Calculations on Pd₄Ti (No. 87) with HSE06 yield a volume of 14.9 Å³ per atom.
With PBEsol+D3, we obtain for ZnSnP2 (P-4m2) a computed smallest direct gap of 0.572 eV. Measurements on ZnSnP2 (chalcopyrite, I-42d) find a band gap of 1.45 eV.
Calculations on Zr₂ScSi (No. 119) with PET-OMAD-S (machine-learned potential) yield a lowest optical phonon at the zone centre (negative if imaginary) of 128.4 cm⁻¹.
With PET-OMAD-S (machine-learned potential), we obtain for In₃TiN₄ (No. 6) a shear modulus (Hill average) of 40.88 GPa, a Young's modulus (Hill average) of 111.2 GPa, a Poisson's ratio (Hill average) of 0.361, a longitudinal speed of sound in a polycrystal of 5.451 km/s, a transverse speed of sound in a polycrystal of 2.545 km/s and an elastic Debye temperature of 347.9 K.
Calculations on Sr2HfO4 (Pbam) with r2SCAN yield a static dielectric constant of 22.3.
With HSE06, we obtain for PbFr₂Cl₄ (No. 139) (remark: without LO-TO splitting) a highest zone-center phonon frequency of 187 cm⁻¹.
Calculations on Ba₂CoI₆ (No. 12) with r2SCAN+rVV10 (remark: doubtful) yield a mean electron effective mass of 4.93 electron masses.
Calculations on HgHfSe₂ (No. 156) with PBEsol yield a lowest optical phonon at the zone centre (negative if imaginary) of 15.61 cm⁻¹.
With LDA, we obtain for tetragonal YNbO4 (I41/a) a computed band gap of 3.94 eV. As measured, YNbO4 (C2/c) has a band gap of 4.1 eV (powder, absorption edge and luminescence excitation).
Calculations on ordered Mg₀.₄Cd₀.₆Se (No. 119) (+1% isotropic strain within the (001) plane) with PBEsol yield a computed smallest direct gap of 1.204 eV.
With r2SCAN, we obtain for MoRu7 (Cmm2) a computed band gap of 0.00 eV.
Calculations on Pb₂HgMgAs₃P (No. 1) with r2SCAN yield a volume of 28.9 Å³ per atom.